Simulation summary

| Crystal | Space group | Functional | Result | measured |
|---|---|---|---|---|
| francium potassium indium chloride Fr2KInCl6 | Fm-3m | r²SCAN + spin-orbit coupling | r2SCAN band gap with spin-orbit coupling 4.32 eV | - |
| intermetallic La2Pd4InSn3 | P-4m2 | r2SCAN meta-GGA | real part of the dielectric function at 633 nm -5.8; imaginary part of the dielectric function at 633 nm 14 | - |
| CrGaGeO6 | P4_2nm | r²SCAN+U | B_0 236 GPa | - |
| intermetallic MnCo3 | P-6m2 | r2SCAN meta-GGA | manganese site moment 3.44 μ_B | Co0.75Mn0.25 (alloy, Fm-3m): ordered moment = 0.21 μB (for Mn, average moment) |
| CdNa2S4Si | I-4 | HSE06 hybrid DFT | calculated direct gap E_g^dir 4.07 eV; calculated E_g^SOC 3.79 eV | - |
| calcium gold scandium selenide CaAuScSe3 | P2_1/m | r2SCAN meta-GGA | formation enthalpy -1.5 eV atom⁻¹ | - |
| intermetallic Y2ScAg | Imm2 | r2SCAN meta-GGA | PDOS(E_F) of yttrium 4d orbitals per eV per atom of Y 1.47; PDOS(E_F) of scandium 3d orbitals per eV per atom of Sc 1.48; PDOS(E_F) of silver 4d orbitals per eV per atom of Ag 0.13 | - |
| Ca2Pt5Ag5 | Pmmm | r2SCAN meta-GGA | ρλ along the worst axis 19.0 ×10⁻¹⁶ Ω m² | - |
| vanadium tungsten bromide V2WBr12 | C2/m | HSE06 hybrid DFT | largest magnitude of the magnetisation integrated over one V-centred atomic sphere 1.83 μ_B | - |
| intermetallic Sc4Ag2InGa | R-3m | r2SCAN meta-GGA | atomic volume 20 Å3/atom | - |
| MgSc2F8 | C2/m | r2SCAN meta-GGA | conduction-band density-of-states effective mass 6.5 m₀; 300 K effective density of conduction-band states N_C 4.1e+20 cm⁻³; ΔE to next CB 0.18 eV; hole effective mass m_h* 4.0 m₀; m_h* (DOS) 3.9 m₀; valence-band effective DOS at 300 K 2e+20 cm⁻³ | - |
| orthorhombic Cl3KMg | - | r2SCAN meta-GGA | calculated direct gap E_g^dir 5.59 eV | - |